{"compound": "Hg5TeS4", "space_group": "P3m1", "method": "r²SCAN+rVV10", "magnetization M [μB per atom]": 0.00}
{"compound": "orthorhombic GaAl2N3", "space_group": "Cmc21", "method": "r2SCAN", "magnetization M [μB per atom]": 0.00}
{"compound": "YMoO3", "space_group": "Pnma", "method": "r²SCAN+U", "magnetization M [μB per atom]": 0.00}
{"compound": "rhombohedral Sb2Se2S", "space_group": "R-3m", "method": "rVV10", "magnetization M [μB per atom]": 0.00}
{"compound": "quadruple perovskite SrCu3Ru4O12", "method": "r2SCAN", "magnetization M [μB per atom]": 0.25}
{"compound": "hexagonal YPd2Al", "space_group": "P63/mmc", "method": "r2SCAN", "magnetization M [μB per atom]": 0.00}
{"compound": "trigonal LiGdBr", "space_group": "P-3m1", "method": "r²SCAN+rVV10", "magnetization M [μB per atom]": 0.00}
{"compound": "monoclinic CuCdGaS3", "space_group": "Cm", "method": "HSE06+D3", "magnetization M [μB per atom]": 0.00}
{"compound": "Na3InF6", "space_group": "P21/c", "method": "r²SCAN+rVV10", "magnetization M [μB per atom]": 0.00}
{"compound": "tetragonal FeIrO4", "space_group": "I41md", "method": "r²SCAN+U", "magnetization M [μB per atom]": 0.00}
{"compound": "SeO2", "space_group": "P42/mbc", "method": "r2SCAN", "magnetization M [μB per atom]": 0.00}
{"compound": "orthorhombic CsLiLa2S4", "space_group": "Cmcm", "method": "r²SCAN+rVV10", "magnetization M [μB per atom]": 0.00}
{"compound": "tetragonal Pd4Zn3Al", "space_group": "I4/mmm", "method": "r2SCAN", "magnetization M [μB per atom]": 0.00}
{"compound": "rhombohedral Sr7Hf(BO3)6", "space_group": "R-3", "method": "r2SCAN", "magnetization M [μB per atom]": 0.00}
{"compound": "rhombohedral double perovskite Sr2CrOsO6", "method": "r2SCAN", "magnetization M [μB per atom]": 0.00, "lab value": "saturation moment per atom 0.022 μB (polycrystal, 4.5 K, vibrating-sample magnetometry up to 35 T)"}
{"compound": "orthorhombic Y2GeAs", "space_group": "Cmcm", "method": "r2SCAN", "magnetization M [μB per atom]": 0.00}